Computed values

When a nanosheet of orthorhombic ClGePSn (Pmn21) (N = 2 layers) is calculated with PBE+D2, the VBM depth below vacuum is 5.56 eV.
When the (110) surface of Li2VO2F (C2/m) (7.9 Å film) is calculated with r2SCAN+D3(BJ), the VBM depth below vacuum is 3.19 eV.
When a sheet of SbBiSeTe2 (R3m) (3 layers) is calculated with HSE06@PBE (remark: doubtful), the VBM depth below vacuum is 4.82 eV.
When a nanosheet of trigonal SSeSn (P-3m1) (N = 2 layers) is calculated with PBE0@PBE, the VBM depth below vacuum is 6.86 eV.
When a sheet of alpha-GeSe (Pnma) (3 layers) is calculated with HSE06@PBE, the VBM depth below vacuum is 4.82 eV. Measurements on GeSe (orthorhombic (GeS-type, Pnma)) find an ionisation energy of 5.47 eV (photoemission).
When the (110) surface of chalcopyrite CuGaSe2 (I-42d) (5.9 Å film) is calculated with DFT (LDA), the VBM depth below vacuum is 5.49 eV.
When the (11-20) face of rhombohedral AsIn5P4 (R3m) (slab thickness = 6.4 Å) is calculated with DFT-PBE, the VBM depth below vacuum is 5.15 eV.
We ran DFT-PBE on the (11-20) surface of SnSiC2 (P3m1) (6.7 Å film) and found that its VBM depth below vacuum is 5.06 eV.
When the (0001) face of beta-N4Si3 (slab thickness = 7.3 Å) is calculated with hybrid DFT (HSE06), the VBM depth below vacuum is 6.64 eV.
We ran DFT (r2SCAN) on a (110) slab of gallium arsenide (GaAs) (thickness: approx. 10 Å) and found that its VBM depth below vacuum is 5.24 eV.
We ran DFT-PBE on the point defect V_{Sn}^{×} in a sheet of GeS4Sn (periodic cell with 24 atoms) and found that its VBM depth below vacuum is 5.84 eV.
When a nanosheet of monoclinic Bi3SbTe6 (Pm) (N = 2 layers) is calculated with HSE06@PBE (remark: doubtful), the VBM depth below vacuum is 4.99 eV.
We ran PBE0@PBE on the (001) face of monoclinic Hf2N2O (C2/c) (slab thickness = 9.6 Å) and found that its VBM depth below vacuum is 3.75 eV.
We ran r2SCAN+rVV10 on the (100) face of monoclinic hafnium titanium oxide (HfTiO4) (C2/m) (slab thickness = 15.4 Å) and found that its VBM depth below vacuum is 6.24 eV.
We ran DFT-PBE on the (110) face of cubic beryllium telluride (BeTe) (F-43m) (slab thickness = 6.0 Å) and found that its VBM depth below vacuum is 5.40 eV.
When the (010) face of monoclinic GeN4Si2 (P21/m) (slab thickness = 4.4 Å) is calculated with DFT-PBEsol, the VBM depth below vacuum is 5.95 eV.
When a sheet of ε-GaTe (P-6m2) (3 layers) is calculated with HSE06@PBE, the VBM depth below vacuum is 5.03 eV. Measurements on GaTe (C2/m) find an ionisation energy of 4.95 eV.
When the (11-20) surface of Pb2STe (P3m1) (4.3 Å film) is calculated with DFT-PBE, the VBM depth below vacuum is 4.77 eV.
We ran DFT-PBE on the (11-20) face of trigonal indium gallium phosphide (InGaP2) (P3m1) (slab thickness = 6.1 Å) and found that its VBM depth below vacuum is 5.52 eV.
When a nanosheet of As2Te3 is calculated with AM05, the VBM depth below vacuum is 4.69 eV.
We ran DFT (LDA) on a nanosheet of hexagonal CdH2O2 (N = 3 layers) and found that its VBM depth below vacuum is 4.44 eV.
We ran HSE06@PBE on the (11-20) face of trigonal magnesium cadmium zinc oxide (MgCdZnO3) (P3m1) (slab thickness = 9.4 Å) and found that its VBM depth below vacuum is 6.40 eV.
When the (10-10) face of hexagonal magnesium sulfide (MgS) (P63mc) (slab thickness = 10.5 Å) is calculated with DFT-PBE, the VBM depth below vacuum is 4.31 eV.
We ran PBE+D3(BJ) on the (001) face of rutile-type O2Si (slab thickness = 5.3 Å) and found that its VBM depth below vacuum is 7.86 eV. Experimentally, O2Si (amorphous) has an ionisation energy of 9.4 eV.
We ran r2SCAN+D3(BJ) on a sheet of W3MoS7Te (Cm) (2 layers) (remark: doubtful) and found that its VBM depth below vacuum is 4.78 eV.
We ran DFT-PBEsol on the (11-20) surface of delafossite CuGaO2 (R-3m) (8.9 Å film) and found that its VBM depth below vacuum is 4.79 eV.
We ran DFT-PBE on the (0001) face of corundum-type In2O3 (R-3c) (slab thickness = 7.3 Å) and found that its VBM depth below vacuum is 6.71 eV. In the lab, In2O3 (Ia-3) shows an ionisation energy of 8.15 eV.
We ran DFT-PBEsol on the (110) face of tetragonal cadmium zinc telluride (CdZnTe2) (I-42d) (slab thickness = 4.4 Å) and found that its VBM depth below vacuum is 5.39 eV.
We ran HSE06@PBE on the (110) face of α-Cl2Zn (slab thickness = 6.2 Å) and found that its VBM depth below vacuum is 8.75 eV.
We ran DFT-PBE on a sheet of As2Se3 and found that its VBM depth below vacuum is 5.49 eV.
When the point defect V_{S}^{×} (next to 2 Mo and 1 W) in a sheet of tungsten molybdenum sulfide (W2MoS6) (periodic cell with 27 atoms) is calculated with revPBE, the VBM depth below vacuum is 5.54 eV.
We ran DFT-PBE on the (010) face of M-NbO4Y (slab thickness = 11.1 Å) and found that its VBM depth below vacuum is 7.11 eV.